Calculated properties

When W4Mo (space group R-3m) is calculated with rev-vdW-DF2, the theoretical band gap is 0.00 eV.

We ran r2SCAN meta-GGA on CSn9 (space group #82) and found that its average volume per atom is 30.3 Å3/atom.

When NiFeMn2 (space group #123) is calculated with DFT (PBE), the formation energy from the elements is 0.06 eV atom⁻¹.

When Ta2ScYO8 (space group #3) ((001) biaxial strain, ε = +0.5%) is calculated with DFT-LDA, the reciprocal of the direction-averaged inverse hole effective mass is 2.117 m_e, the E_strain is 0.422 meV/atom and the direction-averaged in-plane stress σip (positive for tension) is 1.188 GPa.

When PtCu (space group C2/m) (R-3m order) is calculated with PET-OMat-S (machine-learned potential), the average volume per atom is 13.9 Å3/atom.

Measurements on Sb2O5 (phase not stated) find a band gap of 3.0 eV (anodic passive film on the metal). When Sb2O5 (space group #14) ((100) biaxial strain, ε = +1.6%) is calculated with HSE06 hybrid DFT, the theoretical band gap is 1.73 eV.

In the lab, BaS (Fm-3m) shows a smallest direct gap of 3.94 eV (NaCl structure, 2 K, at X). We ran PBE0 on NaCl-type BaS and found that its theoretical minimum direct band gap is 4.007 eV.

We ran DFT (PBEsol) on SnCuAg2 (space group #31) ((001) in-plane biaxial strain of -3.6%, no out-of-plane cell relaxation) and found that its nearest-neighbor distance averaged over all atoms is 2.737 Å, its shortest Cu nearest-neighbour distance is 2.746 Å and its longest center-to-vertex distance in the Cu coordination polyhedron is 2.925 Å.

When AsScSeTe2 (space group R3m) is calculated with DFT-LDA, the B0 is 51 GPa.

We ran DFT (PBEsol) on TlKO2 (space group #166) and found that its theoretical band gap is 0.96 eV.

We ran DFT (PBE) on a free-standing 2D crystal of SnSSe and found that its formation energy from the elements is -0.34 eV atom⁻¹.

We ran r2SCAN meta-GGA on PbHg3SeTe3 (space group P4/mmm) (at 6 GPa) and found that its density of states N(E) averaged over approximately EF ± 0.2 eV is 0.335 states/eV per atom.

When InNi2Mn (space group #225) (in the unit cell of MnCu2In) is calculated with MACE-MPA-0 (machine-learned potential), the B0 is 89 GPa.

We ran PET-MAD-S 1.6 (machine-learned potential) on WN (space group #186) and found that its minimum optical phonon frequency ω_min at the Γ point (imaginary modes negative) is 85.67 cm^-1.

When Cu2CoPt (space group #160) is calculated with SevenNet-l3i5 (machine-learned potential), the minimum optical phonon frequency ω_min at the Γ point (imaginary modes negative) is 59.39 cm^-1.

We ran DFT-LDA on ZnSiN2 (space group #156) (remark: without LO-TO splitting) and found that its highest-frequency Γ mode without LO–TO splitting is 1012 cm^-1.

We ran PET-OMat-S (machine-learned potential) on CdPbSeTe (space group #160) (-1.6% strain applied along the [0001] axis) (remark: without LO-TO splitting) and found that its highest-frequency Γ mode without LO–TO splitting is 125 cm^-1.

When Na5RbS6 (space group #38) is calculated with PET-MAD-S 1.6 (machine-learned potential), the formation energy from the elements is -1.01 eV atom⁻¹.

Experiment gives CdO (rocksalt, Fm-3m) a highest zone-centre phonon of 262 cm⁻¹ (infrared measurements). When CdO (space group P42/mnm) is calculated with PET-OMat-S (machine-learned potential) (remark: without LO-TO splitting), the highest-frequency Γ mode without LO–TO splitting is 468 cm^-1.

We ran GFN1-xTB (tight binding) on Mo3TaS6Se2 (space group #44) (+1% strain applied along the [100] axis) and found that its density of states N(E) averaged over approximately EF ± 0.4 eV is 0.356 states/eV per atom.

We ran HSEsol on SnTiSr2O6 (space group #123) (shear strain of +3.38% between the [001] and [100] directions) and found that its theoretical band gap is 4.38 eV.

We ran DFT (PBE) on MnGeO4 (space group Cmmm) and found that its longest center-to-vertex distance in the Ge coordination polyhedron is 1.953 Å.

We ran PET-OMat-S (machine-learned potential) on CuMgO2 (space group #31) and found that its average volume per atom is 12.0 Å3/atom.

When Cs2PdI2F4 (space group C2/m) (+1.2% biaxial strain in the (010) plane) is calculated with HSE06@PBE, the theoretical minimum direct band gap is 1.442 eV.

When Zr2Mg3O7 (space group #139) is calculated with DFT (PBE) (remark: doubtful: it includes the strain energy of another functional's geometry), the formation energy from the elements is -2.48 eV atom⁻¹.

When SiO2 (P42/mnm) is measured, the bulk modulus is 314 GPa (stishovite, isothermal). We ran DFT (PBE) on stishovite (SiO2) (space group P42/mnm) and found that its B0 is 270 GPa.

We ran PBE+D3(BJ) on Bi4Te3SSe2 (space group #6) (under uniaxial strain of -3% in the [001] direction, other dimensions fixed) and found that its theoretical band gap is 0.43 eV.

When ordered Zr0.25Ti0.75Si (space group #11) (+1.5% strain applied along the [010] axis) is calculated with r2SCAN meta-GGA, the longest center-to-vertex distance in the Zr coordination polyhedron is 2.839 Å and the mean transverse strain ε_trans is -0.423 %.

We ran DFT (PBEsol) on Ga3AlN4 (space group P3m1) (+0.5% biaxial strain in the (0001) plane) and found that its reciprocal of the direction-averaged inverse hole effective mass is 0.490 m_e.

When Zr2N2O (space group I4/mmm) (at 1.5 GPa) is calculated with DFT (PBEsol), the average volume per atom is 17.4 Å3/atom.

When ordered IrGe0.5Si0.5 (space group #4) ((001) biaxial strain, ε = +0.75%) is calculated with DFT (PBE) (remark: doubtful), the density of states N(E) averaged over approximately EF ± 0.2 eV is 0.124 states/eV per atom.

When Cu5Ni3Pt2 (space group #12) is calculated with PET-OMat-S (machine-learned potential), the formation energy from the elements is -0.09 eV atom⁻¹.